DFT results

| Crystal | Space group | Case | Theory | Remark | Result | observed |
|---|---|---|---|---|---|---|
| Ca3YZr2N6 | - | (010) film, about 10 Å thick ({11-20} on the underlying hexagonal axes) | PBEsol | - | lattice constant a 5.793 Å; lattice constant b 5.906 Å; mean distance to the nearest neighbour 2.194 Å; height between the outermost atoms 8.516 Å | - |
| BaPdIn | C2/m | - | r2SCAN | - | lattice constant a 12.63 Å; lattice constant b 4.738 Å; lattice constant c 5.976 Å; density 6.761 g/cm³; mean distance to the nearest neighbour 2.825 Å; β of the conventional cell 100.1 ° | - |
| Cu2TlInS4 | I-4 | - | r2SCAN | - | lattice constant a 5.573 Å; lattice constant c 11.20 Å | - |
| HfSnS3Se | P-1 | N replacing S (site 1 of 3), 1 in 12 | r2SCAN+D3(BJ) | - | lattice constant a 3.657 Å; lattice constant b 6.333 Å; lattice constant c 12.53 Å; mean distance from the doped site to its 3 nearest neighbours 2.217 Å; change in volume per atom -1.461 % | - |
| TiCoCuAl | F-43m | Hf replacing Ti, 1 in 8 | r2SCAN | - | lattice constant a 5.905 Å; mean distance from the doped site to its 8 nearest neighbours 2.620 Å; change in volume per atom 1.320 % | - |
| VMn2Se3 | Pm | Cr replacing Mn (8-fold site), 1 in 8 | rVV10 | - | lattice constant a 7.097 Å; lattice constant b 3.552 Å; lattice constant c 9.787 Å; mean distance from the doped site to its 8 nearest neighbours 2.583 Å; change in volume per atom -0.704 % | - |
| IrCo5 | Cm | - | PBEsol | - | lattice constant a 9.164 Å; lattice constant b 2.543 Å; lattice constant c 5.927 Å | - |
| CsMgI3 (cesium magnesium iodide) | P63/mmc | S replacing I, 1 in 18 | r2SCAN | - | lattice constant a 8.298 Å; lattice constant c 6.998 Å; mean distance from the doped site to its 2 nearest neighbours 2.478 Å; change in volume per atom -0.964 % | - |
| CsV5Se8 | C2/m | Sb replacing Se (site 4 of 4), 1 in 24 | PBEsol | doubtful | lattice constant a 18.14 Å; lattice constant b 3.424 Å; lattice constant c 9.247 Å; mean distance from the doped site to its 3 nearest neighbours 2.666 Å; change in volume per atom 0.725 % | - |
| CaMg2PBi | P3m1 | Ag replacing Mg (4-fold site), 1 in 18 | r2SCAN | - | lattice constant a 4.460 Å; lattice constant c 7.410 Å; mean distance from the doped site to its 4 nearest neighbours 2.803 Å; change in volume per atom -0.400 % | - |
| C15 NbCr2 | Fd-3m | Cu substituting for Nb, 1 in 8 | r2SCAN | - | lattice constant a 6.873 Å; mean distance from the doped site to its 16 nearest neighbours 2.843 Å; change in volume per atom -1.756 % | - |
| PdNi2B | Cmcm | - | r2SCAN | - | lattice constant a 2.981 Å; lattice constant b 8.299 Å; lattice constant c 6.636 Å | - |
| RaPo | Fm-3m | Pb replacing Ra, 1 in 16 | r2SCAN | - | lattice constant a 7.358 Å; mean distance from the doped site to its 6 nearest neighbours 3.528 Å; change in volume per atom -1.690 % | - |
| hexagonal barium bromide | P-62m | - | r2SCAN | - | lattice constant a 8.539 Å; lattice constant c 4.879 Å; density 4.805 g/cm³; mean distance to the nearest neighbour 3.321 Å; shortest distance between two atoms 3.224 Å | BaBr2 (C23, Pnma): density = 4.781 g/cm³ |
| NbCo2Al3 | P4/mmm | - | r2SCAN | - | lattice constant a 2.839 Å; lattice constant c 9.684 Å; density 6.206 g/cm³; mean distance to the nearest neighbour 2.512 Å; shortest distance between two atoms 2.443 Å | - |
| BaPbHgO2Br2 | Cm | - | HSE06 | - | lattice constant a 12.04 Å; lattice constant b 4.160 Å; lattice constant c 8.427 Å; density 6.831 g/cm³; mean distance to the nearest neighbour 2.509 Å; β of the conventional cell 121.9 ° | - |
| MoZn6 | Fm-3m | Cu substituting for Zn, 1 in 24 | r2SCAN | - | lattice constant a 7.622 Å; mean distance from the doped site to its 10 nearest neighbours 2.655 Å; change in volume per atom -0.414 % | - |
| Nb2GaC MAX phase | P63/mmc | - | r2SCAN | - | lattice constant a 3.136 Å; lattice constant c 13.56 Å | a = 3.13, c = 13.56 Å (powder) |
| Sr2CoReO6 | P21/c | - | r2SCAN | not the ground state | lattice constant a 5.610 Å; lattice constant b 5.557 Å; lattice constant c 9.619 Å | - |
| Zr6AuGa | Pm-3 | Al replacing Ga, 1 in 4 | r2SCAN | - | lattice constant a 5.500 Å; mean distance from the doped site to its 12 nearest neighbours 3.084 Å; change in volume per atom 0.230 % | - |
| In3GaPSb3 | R3m | Te replacing P, 1 in 4 | r2SCAN | - | lattice constant a 4.506 Å; lattice constant c 43.86 Å; mean distance from the doped site to its 4 nearest neighbours 2.953 Å; change in volume per atom 3.048 % | - |
| MoReSn2S8 | P-6m2 | W substituting for Mo, 1 in 4 | r2SCAN+D3(BJ) | doubtful: the cells may differ in a second way, such as a distortion that only some of them made, so their differences needn't come from the stated change | lattice constant a 3.389 Å; lattice constant c 24.29 Å | - |
| tavorite-type VPO4F | - | - | r2SCAN | - | lattice constant a 7.171 Å; lattice constant b 7.166 Å; lattice constant c 7.148 Å | - |
| Ga2Se2Te | I41md | Sn replacing Ga, 1 in 16 | r2SCAN | - | lattice constant a 7.378 Å; lattice constant c 10.87 Å; mean distance from the doped site to its 4 nearest neighbours 2.789 Å; change in volume per atom 1.328 % | - |
| Cd2ZnSe3 | - | (110)-oriented film, about 8 Å thick ({21-30} on the underlying hexagonal axes) | PBEsol | - | lattice constant a 6.845 Å; lattice constant b 11.13 Å; mean distance to the nearest neighbour 2.484 Å; height between the outermost atoms 7.481 Å | - |
| MgCd3S3Se | Pm | - | r2SCAN | - | lattice constant a 6.773 Å; lattice constant b 4.169 Å; lattice constant c 7.225 Å | - |
| Pt5AlSi | P4/mmm | - | r2SCAN | - | lattice constant a 3.906 Å; lattice constant c 6.916 Å | - |
| Cd6SSe3Te2 | Cm | - | r2SCAN | - | lattice constant a 22.85 Å; lattice constant b 4.414 Å; lattice constant c 7.198 Å | - |
| CaCu2As2 | P4/nmm | - | r2SCAN | - | lattice constant a 4.153 Å; lattice constant c 10.20 Å; density 5.983 g/cm³; mean distance to the nearest neighbour 2.566 Å; shortest distance between two atoms 2.365 Å | - |
| Na2ThP2 | P-3m1 | - | HSE06 | - | lattice constant a 4.366 Å; lattice constant c 7.401 Å; density 4.621 g/cm³; mean distance to the nearest neighbour 2.851 Å; shortest distance between two atoms 2.829 Å | - |
| Sr2LaCu9 | C2/m | - | r2SCAN | - | lattice constant a 9.159 Å; lattice constant b 5.291 Å; lattice constant c 9.050 Å | - |
| ordered Sn0.25Ge0.75 | R3m | - | r2SCAN | - | lattice constant a 4.179 Å; lattice constant c 20.50 Å | - |